Computed values

compound & space group & case & method & result & observed \\
\hline
Al1 N3 Sc1 Y1 & P3m1 & +2% uniaxial deformation along [0001], cell otherwise fixed & HSE06 & calculated minimum direct energy gap 2.574 eV & - \\
tetragonal rutile tin dioxide & - & -0.75% biaxial strain parallel to (100) & ωB97X & calculated minimum direct energy gap 7.925 eV & unstrained SnO2 (P42/mnm): band gap 3.5 eV (approximate) \\
yttrium oxytelluride & I4/mmm & +0.8% uniaxial deformation along [100] & r²SCAN & calculated minimum direct energy gap 2.679 eV & - \\
rubidium hexachlorotitanate & P$\bar{3}$m1 & - & GW (G0W0 from HSE06) & calculated minimum direct energy gap 5.043 eV & - \\
Cd1 In1 Li1 Se3 & Cm & +2.4% biaxial strain parallel to (001) & HSE06 & calculated minimum direct energy gap 1.945 eV & - \\
C2 F4 Lu3 Y1 & Cm & - & HSE06 & calculated minimum direct energy gap 1.897 eV & - \\
Au1 Cu1 K2 Se2 & C2/m & - & HSE06 & calculated minimum direct energy gap 2.379 eV & - \\
O6 Sc1 Sr2 Ta1 & R$\bar{3}$ & - & HSE06 & calculated minimum direct energy gap 5.247 eV; hole conductivity effective mass (directional harmonic mean) 2.920 m_0 & - \\
Ga1 In3 N7 Sc3 & R3m & - & r2SCAN+D3(BJ)-ATM & calculated minimum direct energy gap 1.354 eV & - \\
wurtzite BP & P63mc & +0.8% uniaxial strain along [0001] & CAM-B3LYP & calculated minimum direct energy gap 6.681 eV & BP (F-43m): smallest direct gap 4.25 eV (film, photo- and electroreflectance) \\
bcc sulfur hexafluoride & - & pressure: 2 GPa & HISS & calculated minimum direct energy gap 10.84 eV & - \\
BeS & P42/mnm & +3% biaxial strain in the (001) plane & B3PW91 & calculated minimum direct energy gap 5.552 eV & - \\
Na2 O6 Te1 Ti1 & R3 & -1.6% biaxial strain parallel to (0001) & M05 & calculated minimum direct energy gap 5.680 eV & - \\
Cl6 Hg1 Sn1 & R$\bar{3}$ & - & HSE06 & calculated minimum direct energy gap 2.683 eV & - \\
Ba3 O9 Sn1 Ti2 & P$\bar{3}$m1 & - & HISS+SOC & calculated minimum direct energy gap 4.846 eV & - \\
In3 Sb1 Te4 Zn1 & P1 & - & AM05 & calculated minimum direct energy gap 0.746 eV & - \\